PBEsol gives NbSi5C3Ge3 (P3m1) (+1.2% biaxial strain in the (0001) plane) a density of states within about 0.4 eV of the Fermi level of 0.280 states/eV per atom.

PBEsol predicts that Fe2Co3Pt3 (P4mm) (-0.5% uniaxial strain along [100]) has a net moment of 1.45 μB per atom.

PBEsol gives ordered Na0.5Li0.5Mn2S4 (F-43m) a net moment of 0.71 μB per atom.

rev-vdW-DF2 predicts that AlB5As6 (Amm2) has a density of 3.735 g/cm³, a mean distance to the nearest neighbour of 1.994 Å, a lattice constant b of 3.480 Å, a lattice constant c of 18.45 Å and a mean distance from the As site to its first shell of neighbours of 1.993 Å.

PBEsol predicts that Al6V3Hf3C10 (P-3m1) ((0001) biaxial strain, ε = -2.25%) has a strain normal to the (0001) plane of 1.425 %.

r2SCAN gives InAu3 (Fm-3m) a volume of 18.5 Å³ per atom. Experimentally, InAu3 (Pmmn) has a volume of 17.98 Å³/atom (diffraction).

SevenNet-l3i5 (machine-learned potential) gives Fe3Si (Fm-3m) a lowest optical phonon at the zone centre (negative if imaginary) of 177.7 cm⁻¹.

r2SCAN predicts that Al2AsBi (P-4m2) (remark: without LO-TO splitting) has a top optical phonon of 350 cm⁻¹.

r2SCAN predicts that Ti2NbHfO8 (Pmmm) (at 4 GPa) has a density of states within about 0.4 eV of the Fermi level of 0.372 states/eV per atom.

MACE-MPA-0 (machine-learned potential) gives Zn2SeTe (P2) (+2.4% biaxial strain in the (100) plane) a volume of 24.6 Å³ per atom.

SevenNet-0 (machine-learned potential) predicts that Sr4As2O (I4/mmm) has a volume of 28.0 Å³ per atom.

PET-MAD-S 1.6 (machine-learned potential) gives MgCdPb2O6 (R3) an elastic constant C44 of 47.97 GPa.

PBE gives MnP-type NiSi (Pnma) ((001) biaxial strain, ε = +1.6%) a lattice constant a of 5.273 Å, a lattice constant b of 3.404 Å, a lattice constant c of 5.530 Å, a density of 5.807 g/cm³, a mean distance to the nearest neighbour of 2.300 Å and a shortest distance from Ni to its first shell of neighbours of 2.300 Å. Experimentally, NiSi (Pnma) has a = 5.182, b = 3.334, c = 5.619 Å (powder X-ray diffraction, on the paper's own axes). Experimentally, unstrained NiSi (B31 (MnP type), Pnma) has a density of 5.86 g/cm³.

PBE gives WVC2 (P-6m2) an energy of formation of -0.18 eV per atom.

PBE predicts that NbNaOH3 (P-1) has a lattice constant a of 4.869 Å, a lattice constant b of 5.147 Å, a lattice constant c of 5.886 Å, a density of 3.129 g/cm³, a mean distance to the nearest neighbour of 1.962 Å and a shortest distance from Na to its first shell of neighbours of 2.183 Å.

rev-vdW-DF2 predicts that GeZnO2 (Pmma) has a volume of 15.5 Å³ per atom.

PET-MAD-S 1.6 (machine-learned potential) predicts that Sn2NiAg5 (Pmm2) (at 6 GPa) has a volume of 16.8 Å³ per atom.

PBEsol gives ordered In0.25Ga0.25Al0.5N (P-42m) a lowest optical phonon at the zone centre (negative if imaginary) of 152.9 cm⁻¹, a mean electronic relative permittivity of 5.717 and a long-wavelength refractive index (mean over directions) of 2.391.

SevenNet-l3i5+D3(BJ) (machine-learned potential) gives zincblende InAs (F-43m) ((001) biaxial strain, ε = -3%) an energy relative to the unstrained cell of 10.87 meV/atom and a mean in-plane stress, positive in tension of -2.088 GPa.

r2SCAN gives ScAgC2 (P4/nmm) (remark: doubtful: it includes the strain energy of another functional's geometry) an energy of formation of 0.08 eV per atom.

LDA gives Fe2As (P4/nmm) a volume of 11.8 Å³ per atom. Measurements on it find a volume of 13.10 Å³/atom (diffraction).

MACE-MPA-0 (machine-learned potential) gives Ti2Na2Sb2O (I4/mmm) ((001) biaxial strain, ε = -1.2%) a volume of 20.2 Å³ per atom. When unstrained Ti2Na2Sb2O (I4/mmm) is measured, the volume is 20.40 Å³/atom (diffraction).

PET-MAD-S 1.6 (machine-learned potential) predicts that Cu2HgSiS4 (I-4) has a lowest optical phonon at the zone centre (negative if imaginary) of 46.20 cm⁻¹.

rVV10 gives a sheet of HfVSe2Te2 (on the lattice of HfTaSe2Te2) a net moment of 0.23 μB per atom.